DFT results

N12 gives Sc6Cu2O [P21/c] a calculated gap between filled and empty levels of 0.000 eV.
mBEEF gives tetragonal Mg$_5$STe$_4$(100) [I$\bar{4}$m2, No. 119] (4.5 Å film) (remark: doubtful: the cells may differ in a second way, such as a distortion that only some of them made, so their differences needn't come from the stated change) a calculated smallest direct gap of 2.964 eV.
DFT-HSE06 predicts that orthorhombic Al$_5$P$_2$AsSb$_2$(100) [Imm2, No. 44] (6.1 Å film) has a calculated band gap of 0.69 eV.
r2SCAN+rVV10 predicts that monoclinic Ag$_2$SiS$_3$ [P2$_1$/c, No. 14] has a calculated widest gap near the Fermi level of 1.821 eV and a calculated gap between filled and empty levels of 1.821 eV.
DFT-r2SCAN predicts that tetragonal MnGaGe [P4/nmm, No. 129] has a transverse speed of sound in a polycrystal of 2.727 km/s and an elastic Debye temperature of 354.1 K.
DFT (LDA) predicts that Bi substituting for Sn (Bi$_{\mathrm{Sn}}$) in hexagonal Sc$_5$Sn$_3$ [P6$_3$/mcm, No. 193] (1 in 12) has a density of states within about 0.4 eV of the Fermi level of 0.833 states/eV per atom.
HSEsol predicts that monoclinic MnB$_3$ [C2/m, No. 12] has a density of states within about 0.4 eV of the Fermi level of 0.121 states/eV per atom, a spin polarisation near the Fermi level of 3.71 % and a largest spin moment on one atom of 1.941 μB.
DFT-PBEsol gives the (100) surface of alpha-WB [I41/amd] (7.8 Å film) a density of states within about 0.2 eV of the Fermi level of 0.598 states/eV per atom.
HSEsol predicts that neutral antisite Te on the Pb sublattice (Te$_{\mathrm{Pb}}$) in trigonal Pb$_2$CdSe$_2$Te [P$\bar{3}$m1, No. 164] (24-atom cell) has a calculated widest gap near the Fermi level of 0.799 eV and a calculated gap between filled and empty levels of 0.799 eV.
DFT-r2SCAN predicts that a neutral Am vacancy in AmCl3 [P63/m] (24-atom cell) has a net spin moment of the cell of 27 μB and a largest spin moment on one atom of 5.754 μB.
DFT-HSE06 gives monoclinic Cd$_4$S$_3$Te(010) [Cm, No. 8] (6.4 Å film) an electron affinity of 3.63 eV.
PBEsol+U gives Nb substituting for V in MgVO3 [Cmcm] (1 in 8) a net spin moment of the cell of 7.999 μB and a largest spin moment on one atom of 1.153 μB.
DFT-HSE06 gives monoclinic SnGeSi$_2$O$_8$ [P2/m, No. 10] a calculated widest gap near the Fermi level of 4.576 eV and a calculated gap between filled and empty levels of 4.576 eV.
DFT (LDA) predicts that Cl substituting for Se (site 2 of 3) in β-Ga2Se3 [Cc] (1 in 30) has a calculated widest gap near the Fermi level of 0.837 eV and a calculated gap between filled and empty levels of 0.000 eV. As measured, undoped Ga2Se3 (β, Cc) has a band gap of 2.04 eV (77 K, indirect, electroabsorption).
DFT-r2SCAN predicts that cubic Zr$_3$Sn(111) [Pm$\bar{3}$m, No. 221] (10.2 Å film) has a surface energy of 1.44 J/m².
DFT-PBEsol gives Pd substituting for Ni (Pd$_{\mathrm{Ni}}$) (9-fold site) in monoclinic Hf$_2$TiPt$_2$Ni$_2$As$_4$ [Pm, No. 6] (1 in 6) a substitution energy of 0.16 eV.
r2SCAN+SOC predicts that monoclinic MoWRe$_2$S$_4$Te$_4$ [Cm, No. 8] (remark: doubtful: it includes the strain energy of another functional's geometry) has an energy of mixing from MoReS2Te2 and WReS2Te2 in the Cm structure of 0.217 meV/atom.
DFT-HSE06 predicts that the (010) surface of CoPdAu2Sn4 [C2/m] (8.3 Å film) (remark: doubtful: it includes the strain energy of another functional's geometry) has a surface energy of 1.04 J/m².
r2SCAN+D3(BJ) predicts that CaCdI4 [C2/m] has a lattice constant a of 15.89 Å, a lattice constant b of 4.358 Å and a lattice constant c of 7.551 Å.
DFT-PBEsol gives orthorhombic TaGe$_2$ [Fmmm, No. 69] a volume of 15.9 Å³ per atom. Experimentally, TaGe2 (P6222) has a volume of 15.79 Å³/atom (diffraction).
MACE-MPA-0 (machine-learned potential) predicts that rhombohedral Co$_3$Cu$_2$Al$_2$(11$\bar{2}$0) [R3m, No. 160] (3.9 Å film) has a surface energy of 1.64 J/m².
r2SCAN+D3(BJ)-ATM gives the (11-20) surface of Y4SnC2Bi [P-6m2] (9.0 Å film) a work function of 2.67 eV.
DFT-PBEsol predicts that tetragonal La$_5$Ag$_4$Cu [P4/mmm, No. 123] has a density of states within about 0.2 eV of the Fermi level of 1.087 states/eV per atom.
DD-PBE0 predicts that a neutral Zr self-interstitial (Zr$_{\mathrm{i}}$) in vacancy-ordered double perovskite Cs$_2$ZrCl$_6$ (36-atom cell) (remark: doubtful: the k-mesh, or the interpolation on it, may be too coarse) has a calculated widest gap near the Fermi level of 3.131 eV. In experiments on Cs2ZrCl6 (Fm-3m), the optical gap is 4.77 eV (nanostructure, UV-visible absorption onset).